DFT results

When Ni2HgSe3 (P-3m1) (on the lattice of Pt2HgSe3) is calculated with PBE, the mean distance to the nearest neighbour is 2.469 Å and the mean distance from the Ni site to its first shell of neighbours is 2.415 Å.
We ran r2SCAN on a two-dimensional (2D) nanosheet of Sn$_2$GeMgO$_4$ (remark: doubtful) and found that its ionization potential is 4.81 eV.
When rock salt strontium selenide (Fm-3m) is calculated with LDA, the bulk modulus is 50 GPa. When SrSe (Fm-3m) is measured, the bulk modulus is 45.2 GPa (powder).
We ran r2SCAN on TaZr2TiO8 (C2/m) and found that its largest spin moment on one atom is 0.834 μB.
When trigonal Si$_6$C$_5$Ge (P3m1) is calculated with rVV10, the volume is 12.8 Å³ per atom.
We ran PBEsol on trigonal LiAlO$_2$ (lithium aluminum oxide) (P3m1) and found that its theoretical smallest direct gap is 2.067 eV.
We ran PET-OMat-S (machine-learned potential) on tetragonal TiHfN$_2$ (P4/mmm) (-1.5% (001) biaxial strain) (remark: without LO-TO splitting) and found that its highest zone-center phonon frequency is 572 cm⁻¹.
When zinc blende gallium(III) nitride is calculated with WC (remark: doubtful: it includes the strain energy of another functional's geometry), the formation energy is -0.57 eV per atom. As measured, GaN (P63mc) has a formation enthalpy of -130 kJ/mol, or -0.67 eV per atom (a quantity whose measured values have been debated).
We ran PET-OMAD-S (machine-learned potential) on monoclinic AlCo$_2$CuO$_4$ (C2/m) (+0.75% (001) biaxial strain) and found that its energy relative to the unstrained cell is 1.266 meV/atom and its mean in-plane stress, positive in tension is 2.708 GPa.
We ran r2SCAN on monoclinic Ge$_2$Sb$_2$Se$_5$ (Cm) (ε$_{biax}$ = +1.6% in the (010) plane, all other strains zero) and found that its mean distance to the nearest neighbour is 2.621 Å, its shortest distance from Ge to its first shell of neighbours is 2.515 Å and its longest distance from Ge to its first shell of neighbours is 3.400 Å.
When wurtzite gallium(III) arsenide (+1.5% uniaxial strain parallel to [0001]) is calculated with MACE-MPA-0+D3(BJ) (machine-learned potential), the energy relative to the unstrained cell is 2.230 meV/atom and the uniaxial stress, positive in tension is 2.052 GPa.
We ran PET-OMAD-S (machine-learned potential) on tetragonal Sn$_2$Ge$_2$SeS (P4mm) and found that its volume is 21.9 Å³ per atom.
We ran PBE on orthorhombic Sn$_8$ZnFe (C222) and found that its net magnetic moment is 0.08 μB per atom.
We ran PBEsol on Y3Au3Sb4 (I-43d) and found that its mean electron effective mass is 0.25 electron masses.
When rhombohedral Mo$_3$WTa$_3$ (R3m) (-0.75% (0001) biaxial strain) is calculated with PET-OMat-S (machine-learned potential), the volume is 16.6 Å³ per atom.
When orthorhombic W$_3$N$_8$ (Cmmm) is calculated with SCAN, the density of states within about 0.4 eV of the Fermi level is 0.750 states/eV per atom.